Compound & Symmetry & Case & experiment & Method & Remark & Result \\
\hline
Cr3 Rh1 & Pm-3m, no. 221 & - & - & GGA-PBEsol & - & density of states within about 0.2 eV of the Fermi level 1.383 states/eV per atom; mean Fermi velocity 3.946 10⁵ m/s \\
In1 La1 O1 Se2 & P4/nmm, no. 129 & - & - & GGA-PBEsol & - & energy of formation -1.82 eV/atom \\
B2 CoGa & Pm-3m, no. 221 & - & - & HSE & - & density of states within about 0.2 eV of the Fermi level 0.278 states/eV per atom; mean Fermi velocity 4.161 10⁵ m/s \\
Cu2 Pt3 & R-3m, no. 166 & 8 GPa & - & MACE-MPA-0 (machine-learned potential) & without LO-TO splitting & top optical phonon 248 cm-1 \\
Al4 Co1 Cu1 Ir2 & C222, no. 21 & - & - & GGA-PBEsol & - & longitudinal speed of sound in a polycrystal 5.622 km/s; transverse speed of sound in a polycrystal 2.990 km/s; elastic Debye temperature 422.1 K \\
Co2Pt & P-3m1 & - & - & optB86b-vdW & - & net moment 1.24 μB/atom \\
Co4N & Pm-3m & +3% biaxial strain in the (111) plane, other dimensions held & - & r²SCAN & - & mean distance to the nearest neighbour 2.041 Å; shortest distance from Co to its first shell of neighbours 1.889 Å; longest distance from Co to its first shell of neighbours 2.698 Å \\
Ca2MgNSb & P4/mmm & - & - & SevenNet-0 (machine-learned potential) & - & elastic constant C44 42.55 GPa; Poisson's ratio (Hill average) 0.283; longitudinal speed of sound in a polycrystal 5.531 km/s; transverse speed of sound in a polycrystal 3.044 km/s; elastic Debye temperature 366.2 K \\
CoSi & C2/m & on the lattice of PtSi & - & LDA (VWN) & - & computed band gap 0.00 eV \\
Cu2Al2Te3Se & C2 & - & - & r²SCAN & - & energy of formation -0.50 eV/atom \\
Ni3 Sn1 & P6_3/mmc, no. 194 & -1.2% axial strain in the [1-100] direction & - & vdW-DF-cx & - & density of states within about 0.2 eV of the Fermi level 0.577 states/eV per atom \\
SnCd2Hg2Se5 & I-4m2 & - & - & DFT-LDA & - & volume 29.3 Å³/atom \\
Pb2Sn2S3Se & R-3m & - & - & r²SCAN & without LO-TO splitting & top optical phonon 232 cm-1 \\
L12 TiRh3 & - & - & volume 13.96 Å³/atom (diffraction) & r2SCAN-L & - & volume 14.2 Å³/atom \\
H1 Rh1 S2 & Pmn2_1, no. 31 & - & - & r2SCAN+rVV10 & - & hole mass (harmonic mean over directions) 0.884 m_e \\
Ca1 Mg3 Se4 & Cm, no. 8 & - & - & TM & - & volume 27.9 Å³/atom \\
Rb2 Sb1 Te4 Y1 & P2/m, no. 10 & - & - & GGA-PBEsol & - & static permittivity 22.3 \\
Ge1 Hf1 O8 Pb2 & Cmm2, no. 35 & at the lattice parameters of HfSn2GeO8 & - & r²SCAN & without LO-TO splitting & top optical phonon 840 cm-1 \\
Ba1 N2 Sn1 & P4/nmm, no. 129 & at the lattice parameters of BaTiN2 & - & MS1 & - & computed band gap 0.49 eV \\
Cd1 Mg2 O4 Zn1 & R-3m, no. 166 & under uniaxial strain of +3% in the [0001] direction, other dimensions fixed & - & GGA-PBEsol & - & mean distance to the nearest neighbour 2.171 Å; shortest distance from Mg to its first shell of neighbours 2.134 Å; longest distance from Mg to its first shell of neighbours 2.150 Å \\
Al1 As2 Ga3 P2 & Pmm2, no. 25 & 1.5 GPa & - & HSE & - & volume 21.3 Å³/atom \\
Ta4Ge3P & C2 & - & - & MACE-MPA-0 (machine-learned potential) & - & bulk modulus 163 GPa \\
C2 Cu1 N3 & Cmcm, no. 63 & (001) plane strained biaxially by +2% & - & B3LYP & - & computed smallest direct gap 4.549 eV \\
Al1 As3 Ga1 In2 P1 & Cm, no. 8 & - & - & HSE & - & computed band gap 1.26 eV \\